Ca2Pd6Sb3 (space group P31m); DFT-r2SCAN; density of electronic states g(E) within roughly 0.4 eV on either side of the Fermi level 0.350 states/eV per atom
1T-HfS2 (space group P-3m1), Er substituting for Hf, 1 in 9; rVV10; calculated largest Eg near the Fermi energy 0.612 eV; calculated HOMO-LUMO gap 0.000 eV [expt.: undoped HfS2 (P-3m1): band gap = 1.9 eV]
Zr2Ni2Au (space group P4/mbm); PET-OMat-S (machine-learned potential); lowest Γ-point phonon frequency excluding acoustic modes (imaginary reported as negative) 70.06 cm^-1
ordered Rb0.5Li0.5Br(100) surface (space group Immm), t_film = 4.3 Å; r2SCAN+D3(BJ); ionisation energy 6.37 eV
TaPtSSe3 (space group P3m1), neutral selenium vacancy defect (site 3 of 3), cell size N_atoms = 24; rev-vdW-DF2; density of electronic states g(E) within roughly 0.4 eV on either side of the Fermi level 0.413 states/eV per atom
ordered GeSe0.5Te0.5(010) surface (space group Cm), t_film = 10.1 Å; DFT-PBEsol; surface energy σ 0.40 J m⁻²
YPdNiIn (space group F-43m); DFT-r2SCAN; unit-cell parameter a 6.620 Å; crystallographic density Dx 8.444 g/cc; average nearest-neighbour interatomic distance 2.867 Å; closest atom–atom distance 2.867 Å
Zr2SnMo3Se12 (space group P312); r2SCAN+rVV10 (remark: doubtful: it includes the strain energy of another functional's geometry); formation energy from the elements -0.75 eV atom⁻¹
Sc3Cu(010) surface (space group Immm), t_film = 7.1 Å; DFT-r2SCAN; E_vac − EF 3.45 eV
Cu2SnS3 (space group Cm); DFT-r2SCAN; volume per atom 20.0 Å^3/atom [expt.: Cu2SnS3 (Cc): volume = 20.06 Å³/atom (293 K, diffraction)]
ZrSe5 (space group Cmcm); PET-OMAD-S+D3(BJ) (machine-learned potential); lowest Γ-point phonon frequency excluding acoustic modes (imaginary reported as negative) 28.17 cm^-1
CaCu3(11-20) surface (space group R-3m), t_film = 4.1 Å; DFT-PBEsol; surface energy σ 1.18 J m⁻²